First-principles data

We ran DFT-PBE on Na3SI (Pm-3m) (started as Pm-3m) and found that its volume per atom is 30 Å3/atom.
When TaCu3Se2S2 (No. 35) (+2% (001) biaxial strain) is calculated with DFT-PBE, the volume per atom is 23 Å3/atom.
When AlGaN2 (No. 8) is calculated with DFT-r2SCAN, the volume per atom is 11 Å3/atom.
When MnK2CsF6 (No. 139) is calculated with PBE+U, the volume per atom is 21 Å3/atom.
We ran rev-vdW-DF2 on Bi2PCl (P3m1) and found that its volume per atom is 28 Å3/atom.
When AuInO (No. 67) is calculated with BLYP, the volume per atom is 23 Å3/atom.
We ran PET-MAD-S 1.6 (machine-learned potential) on Sn2Ba3 (No. 96) (uniaxial strain ∥ [001]: -1%) and found that its volume per atom is 39 Å3/atom.
When LiF (No. 216) is calculated with DFT (LDA), the volume per atom is 9 Å3/atom. In experiments on LiF (Fm-3m), the volume is 8.17 Å³/atom (diffraction).